Simulation summary

Ac2NOCl [I-4m2] by DFT (LDA) -> calculated electronic band gap 1.01 eV
AgCu2SbTe4 [I-42m] by hybrid DFT (HSE06) (remark: doubtful) -> calculated electronic band gap 0.30 eV
LuCoH6 [R-3m], (0001) biaxial strain, ε = +2.25% by MS2 -> calculated electronic band gap 2.03 eV
Cs2AgBiBr6 double perovskite, at p = 4 GPa by HSE03 -> calculated electronic band gap 1.76 eV; vs observed: Cs2AgBiBr6 (double perovskite, Fm-3m) at ambient pressure: band gap 1.95 eV (diffuse reflectance)